Computed values

With DFT-LDA, we obtain for tetragonal BiIn₂Ni₄SbTi₄ [#82] (remark: doubtful: it includes the strain energy of another functional's geometry) an E_f of -0.42 eV/atom.
Calculations on zinc-blende beryllium selenide (biaxially strained by -1.2% in the (111) plane) with SevenNet-l3i5 (machine-learned potential) yield a volume per atom of 17.1 Å³ per atom.
Calculations on Ti2CuAl [P4/mmm] with hybrid DFT (HSE06) (remark: without LO-TO splitting) yield a highest optical phonon frequency at Γ of 345 cm-1.
Calculations on Bi4O7 [P-1] (-2% biaxial strain in the (001) plane) with HSE12+SOC yield a theoretical smallest direct gap of 2.575 eV. As measured, unstrained Bi4O7 (P-1) has a band gap of 1.82 eV (powder, UV-vis diffuse reflectance).
Calculations on hexagonal sodium gallium germanide (NaGaGe) [#194] with DFT-LDA yield a volume per atom of 22.2 Å³ per atom.
With hybrid DFT (HSE06), we obtain for rhombohedral F₃NO₄Sn₃ [#146] a conduction-band effective mass of 1.82 m_0.
Calculations on triclinic In₂MgS₃Se [#1] with r2SCAN+D3(BJ) yield a conduction-band effective mass of 0.25 m_0.
With DFT (r2SCAN), we obtain for famatinite-type AsCu₃Se₄ a length of lattice vector a of 5.566 Å, a lattice constant c of 11.06 Å, a density of 5.638 g/cm^3, a mean NN distance of 2.393 Å, a shortest Se–neighbor distance in the first coordination shell of 2.380 Å and a longest center-to-vertex distance in the Se coordination polyhedron of 2.456 Å. Experiment gives AsCu3Se4 (I-42m) a = 5.57, c = 10.957 Å (tetragonal, sphalerite-like) and a density of 5.61 g/cm³.
With DFT (PBEsol), we obtain for zinc-blende cadmium selenide (biaxially strained by -3% in the (110) plane) a lowest optical phonon frequency at Γ (imaginary shown as negative) of 172.3 cm-1.
Calculations on rhombohedral BaCa₂O₆Se [#148] (biaxially strained by +2% in the (0001) plane) with optB88-vdW yield a volume per atom of 15.3 Å³ per atom.
Calculations on hexagonal europium gold germanide (EuAuGe) [#187] with hybrid DFT (HSE06) yield a spin polarisation in the vicinity of the Fermi level of 6.43 % and a maximum spin magnetic moment on a single atom of 6.947 Bohr magnetons.
Calculations on triclinic ClINa [#1] with hybrid DFT (HSE06) yield a compression modulus of 11 GPa.
Calculations on orthorhombic Pd-In compound Pd₃In [#25] with PBEsol+DMFT yield a maximum dynamically screened moment of a d shell in the paramagnetic state of 0.025 Bohr magnetons, a largest instantaneous d-shell magnetic moment of 0.674 Bohr magnetons and a quasiparticle mass enhancement of 1.046.
With DFT (r2SCAN), we obtain for rhombohedral ordered SrSe₀.₅Te₀.₅ [#166] an E_f of -2.19 eV/atom.
Calculations on orthorhombic hafnium molybdenum nitride (HfMoN₂) [#51] with DFT (PBEsol) yield a lowest optical phonon frequency at Γ (imaginary shown as negative) of 129.3 cm-1, a λ of 0.291 and an electron mean free path at 300 K of 8.123 nm.
Calculations on Ag2Sb [C2/c] with SOGGA11 yield a density of electronic states g(E) within roughly 0.2 eV on either side of the Fermi level of 0.474 states/eV per atom, a VRH shear modulus G of 6.47 GPa, a VRH-averaged elastic modulus E of 18.78 GPa, a Poisson's ratio (Hill) of 0.452, a longitudinal sound velocity vl (polycrystalline) of 2.924 km/s and a transverse wave speed cT in a polycrystalline solid of 0.866 km/s.